Simulation summary

Al1 Rb1 Si1 (P6_3/mmc), same cell size and shape as KAlSi by PBEsol -> theoretical smallest direct gap 0.489 eV
Ca6 S1 Se1 Te4 (C2/m) by HSE06 -> theoretical smallest direct gap 2.451 eV
Ba2 S4 Si1 (P2_1/m) by DSH -> theoretical smallest direct gap 4.987 eV
In1 Na3 P2 (Ibam), (001) biaxial strain, ε∥ = -3%, ε⊥ = 0 by DSH -> theoretical smallest direct gap 1.965 eV; vs measured: unstrained In1 Na3 P2 (P21/c): band gap 1.37 eV (powder, UV-Vis reflectance)
wolframite-type MgMoO4 (P2/c), at 2 gigapascals by PBEsol -> theoretical smallest direct gap 2.632 eV; vs measured: MgMoO4 (C2/m): optical gap 4.97 eV (the energy at which the edge's Urbach tails converge, from 100 to 500 K, by optical absorption, on a single crystal)
ordered In0.2Al0.8P (I-4m2) by DD-r2SCANH -> theoretical smallest direct gap 2.546 eV
akimotoite (MgSiO3), +1.5% uniaxial deformation along [0001] by N12-SX -> theoretical smallest direct gap 8.720 eV; vs measured: unstrained MgSiO3 (enstatite, Pbca): band gap 8.8 eV (300 K, normal-incidence specular reflectance)
As1 Li1 Ru1 Zr1 (F-43m), same cell size and shape as LiZrRuSb by HSE06 -> theoretical smallest direct gap 1.168 eV
Be1 S5 Zn4 (I-4m2) by BEEF-vdW -> theoretical smallest direct gap 2.474 eV
SnGe (P3m1), +0.75% biaxial strain in the (11-20) plane by HISS -> theoretical smallest direct gap 0.265 eV, energy relative to the unstrained cell 1.580 meV/atom, mean in-plane stress, positive in tension 1.209 GPa
As2SSe2 (R-3m), +3% biaxial strain in the (0001) plane by B1WC -> theoretical smallest direct gap 0.724 eV
wurtzite InN (P6_3mc), applied [1-100]–[11-20] shear of +3.6% by revM06 -> theoretical smallest direct gap 2.178 eV; vs measured: unstrained InN (P63mc): band gap 0.7 eV (300 K, direct)
ordered Ga0.25Al0.75As (Cm) by DD-RSH-CAM -> theoretical smallest direct gap 1.914 eV; vs measured: Ga0.25Al0.75As (alloy, F-43m): smallest direct gap 2.42 eV (300 K, Schottky barrier photoresponse)
rock-salt MgSe (Fm-3m), uniaxially strained by -2.25% along [111], zero transverse strain by HSE06 -> theoretical smallest direct gap 3.568 eV; vs measured: unstrained MgSe (zinc blende, F-43m): band gap 4.05 eV (300 K)
wurtzite BP, (10-10)-plane biaxial strain: +0.5% by r2SCAN0 -> theoretical smallest direct gap 4.396 eV, energy relative to the unstrained cell 0.759 meV/atom, mean in-plane stress, positive in tension 2.417 GPa; vs measured: BP (F-43m): smallest direct gap 4.25 eV (film, photo- and electroreflectance)
Ba4 C2 Cu1 Li1 O10 (I-42m) by M06-2X -> theoretical smallest direct gap 6.589 eV
Pb5 S1 Se3 Te1 (I4mm), uniaxially strained by -2.25% along [001], zero transverse strain by HSE06 -> theoretical smallest direct gap 0.649 eV, energy relative to the unstrained cell 2.919 meV/atom, uniaxial stress, positive in tension -1.543 GPa
Cd2Hg3SSe4 (R3m) by HSE06 -> theoretical smallest direct gap 0.400 eV
Al2 Ga1 N2 Sb1 (P2_1), same cell size and shape as GaAl2N2As by r2SCAN -> theoretical smallest direct gap 1.716 eV
N1 Ta1 (I4_1md) by HSE06 -> theoretical smallest direct gap 1.403 eV
S1 Se1 Si1 (Ima2), (010)-plane biaxial strain: -1% by HSE06+D3 -> theoretical smallest direct gap 3.797 eV
TiSn3S3Se5 (P3m1), +0.8% uniaxial strain along [1-100] by HISS (remark: doubtful: the cells may differ in a second way, such as a distortion that only some of them made, so their differences needn't come from the stated change) -> theoretical smallest direct gap 1.422 eV
ordered Cd0.6Zn0.4S (R3m) by HSE06 -> theoretical smallest direct gap 2.301 eV
Mg2Cd4TeSSe4 (C2/m), -2.25% biaxial strain in the (001) plane by LC-ωPBE (remark: doubtful) -> theoretical smallest direct gap 4.853 eV